Simulation summary

formula & space group & functional & E_form [eV/atom] & measured \\
\hline
SrCu2O2 & I41/amd & r2SCAN+rVV10 & -1.55 & - \\
Bi6IrO12 (bismuth iridium oxide) & R-3, rhombohedral & DFT-PBEsol & -1.16 & - \\
KCd4As3 (potassium cadmium arsenide) & R-3m, rhombohedral & r2SCAN+rVV10 & -0.34 & - \\
B27 TiSi & - & DFT-r2SCAN & -0.80 & formation enthalpy = -39.2 kcal/mol (orthorhombic) \\
AgBr2 & P-1 & r2SCAN+rVV10 & -0.28 & - \\
MgTe2O5 & Pbcn, orthorhombic & r2SCANh & -1.59 & - \\
Co21In2B6 (cobalt indium boride) & Fm-3m, cubic & DFT-r2SCAN & -0.06 & - \\
NbW2 intermetallic & Fmmm, orthorhombic & DFT-r2SCAN & -0.05 & - \\
Ba3CrO6 & Cmc21 & DFT-r2SCAN & -2.64 & - \\
Heusler Co2TiAl & Fm-3m & DFT-r2SCAN & -0.61 & formation enthalpy = -220 kJ/mol (powder, 298 K, high-temperature direct synthesis calorimetry) \\
HfZrC2 (hafnium zirconium carbide) & P4/mmm, tetragonal & DFT-r2SCAN & -1.04 & - \\
Ti2Si2O7 & C2/m, monoclinic & DFT-r2SCAN & -3.05 & - \\
RbBi4Se7 & C2/m & r2SCAN+rVV10 & -0.56 & - \\
Zr2V3Fe intermetallic & R-3m, rhombohedral & DFT-r2SCAN & -0.05 & - \\
MnGe(P2O7)2 & P1 & r2SCAN+U & -2.26 & - \\
CdI2-type GeTe2 & - & r2SCAN+rVV10 & 0.08 & - \\
SrRhBi intermetallic & Pnma, orthorhombic & r2SCAN+rVV10 & -0.61 & - \\
ErMnAl & Imma & DFT-r2SCAN & -0.40 & - \\
Ho2Rh12As7 & P-3 & DFT-r2SCAN & -0.76 & - \\
FeS2O6 & P-1, triclinic & r2SCAN+U & -1.44 & - \\
antifluorite K2O & - & r2SCAN+rVV10 & -1.22 & formation enthalpy = -361.5 kJ/mol, or -1.249 eV/atom (298 K) \\
Y2VO5 (yttrium vanadium oxide) & C2/c, monoclinic & r2SCAN+U & -3.40 & - \\
TlIn3 intermetallic & Pm-3m, cubic & DFT-r2SCAN & 0.02 & - \\
La2SeS2 & P-3m1, trigonal & HSEsol & -2.40 & - \\
CuZn2GaSe4 (copper zinc gallium selenide) & I-4, tetragonal & DFT-HSE06 & -0.75 & - \\
VSb3O7 & P-1, triclinic & DFT-PBEsol & -1.67 & - \\
AgZn2BO4 & I-42m, tetragonal & DFT-HSE06 & -1.54 & - \\
Sc2Ni2Zn intermetallic & Immm, orthorhombic & DFT-r2SCAN & -0.49 & - \\
SrAg2GeS4 & I222, orthorhombic & DFT-HSE06 & -0.85 & - \\
Li2BeSiS4 & Pc, monoclinic & r2SCAN+rVV10 & -1.23 & - \\
CeZrPd4Si4 (cerium zirconium palladium silicide) & P4/mmm, tetragonal & DFT-r2SCAN & -0.86 & - \\
BaSbTe3 & P2_12_12_1, orthorhombic & DFT-r2SCAN & -0.93 & - \\